AuSiAs (space group #160) / r2SCAN / length of lattice vector a: 3.648 Å / c-axis length: 17.68 Å / density: 7.334 g/cm³ / mean nearest-neighbour (NN) spacing: 2.333 Å / shortest Au–X distance (X in the first shell): 2.314 Å / d_max from Au to its first coordination shell: 2.488 Å
TiSiC2 (space group #160), pressurized to 3 GPa / PET-OMat-S (machine-learned potential) / lattice thermal conductivity (κ_xx + κ_yy + κ_zz)/3 at 300 K: 86.99 W m-1 K-1 / lattice thermal conductivity κ_⊥ (normal to c) at 300 K: 103.8 W m-1 K-1 / c-axis lattice thermal conductivity at 300 K: 53.48 W m-1 K-1 / isotopically pure lattice thermal conductivity κ_pure at 300 K, averaged over x, y and z: 94.47 W m-1 K-1
AgPdAu6 (space group I4/mmm) / HSEsol (remark: doubtful) / density of electronic states g(E) within roughly 0.2 eV on either side of the Fermi level: 0.283 states/eV per atom
BaCaAg4Si4 (barium calcium silver silicide) (space group #65) / r2SCAN (remark: without LO-TO splitting) / highest optical phonon frequency at Γ: 411 1/cm
AlB2-type VB2 (space group #191) / PET-MAD-S 1.6 (machine-learned potential) (remark: without LO-TO splitting) / highest optical phonon frequency at Γ: 896 1/cm
Ga3AlN4 (space group P-43m), +1.6% uniaxial strain along [001] / MACE-MPA-0 (machine-learned potential) / energy difference ΔE with respect to the unstrained lattice: 1.348 meV/atom / stress along the uniaxial loading direction (positive for tension): 2.440 GPa
A15 Nb3Sn (space group Pm-3n) / LAK / ΔE_f: -0.21 eV per atom [experimental value: NbSn0.3333 (alloy, Pm-3n): formation enthalpy = -21.59 kJ/mol (298 K, Knudsen effusion mass spectrometry at high temperature)]
4H-Ag, under biaxial strain of -1% in the (0001) plane / GFN1-xTB (tight binding) / volume per atom: 18.8 Å³ per atom [experimental value: unstrained Ag (P63/mmc): volume = 18.04 Å³/atom (diffraction)]
ZnBaOSe (space group #63), at the lattice parameters of BaZnOS / EV93 / calculated lowest direct bandgap: 2.653 eV
La3SbBiAs (space group #15) / r2SCAN / volume per atom: 34.0 Å³ per atom
Zn4Sr2Ba2Si3Ge (space group #107) / PBEsol (remark: without LO-TO splitting) / highest optical phonon frequency at Γ: 260 1/cm
TaNbPt4Al6 intermetallic (space group #139) / HISS / density of electronic states g(E) within roughly 0.4 eV on either side of the Fermi level: 0.264 states/eV per atom
LaZnSi (lanthanum zinc silicide) (space group #187) / r2SCAN-L / density of electronic states g(E) within roughly 0.2 eV on either side of the Fermi level: 0.717 states/eV per atom / average Fermi velocity: 3.183 10⁵ m/s
AlP (aluminum phosphide) (space group #136), under biaxial strain of +1% in the (100) plane / rSCAN / energy difference ΔE with respect to the unstrained lattice: 1.832 meV/atom / mean biaxial stress (tension positive): 1.381 GPa
Pt3P2 (space group P-4m2), on the lattice of Rh3P2 / PBEsol / density of electronic states g(E) within roughly 0.2 eV on either side of the Fermi level: 0.549 states/eV per atom / Drude ħω_p (rms average over x, y and z): 4.055 eV / ω_p (basal plane): 4.211 eV / intraband plasma frequency ω_p (E ∥ c): 3.723 eV / direction-averaged resistivity scaling figure of merit (ρ_0λ): 14.29 10⁻¹⁶ Ω m² / (ρλ)_ab: 13.70 10⁻¹⁶ Ω m²
CaAuLi intermetallic (space group #44) / r2SCAN (remark: without LO-TO splitting) / highest optical phonon frequency at Γ: 366 1/cm
HfRu2Si2 (hafnium ruthenium silicide) (space group #139) / r2SCAN / lowest Γ-point phonon frequency excluding acoustic modes (imaginary reported as negative): 85.49 1/cm
Mo3TaCN (space group #8) / OFR2 (remark: doubtful: it includes the strain energy of another functional's geometry) / ΔE_f: -0.35 eV per atom
Ti2Se (titanium selenide) (space group #194) / LAK / volume per atom: 18.1 Å³ per atom [experimental value: Ti2Se (Pnnm): volume = 16.46 Å³/atom (diffraction)]
HfSnO4 (space group C2/c), -0.75% biaxial strain in the (100) plane / MACE-MPA-0 (machine-learned potential) / volume per atom: 11.5 Å³ per atom
WPt2Al intermetallic (space group #123) / PBEsol (remark: without LO-TO splitting) / highest optical phonon frequency at Γ: 322 1/cm
Sr2Co2OSe2F2 (space group I4/mmm), at 12 GPa / PBEsol (remark: doubtful) / density of electronic states g(E) within roughly 0.2 eV on either side of the Fermi level: 0.537 states/eV per atom
TaPt3 intermetallic (space group #221) / PBEsol / calculated energy band gap: 0.00 eV
LiSrTlCl6 (lithium strontium thallium chloride) (space group #149) / r2SCAN / calculated lowest direct bandgap: 2.294 eV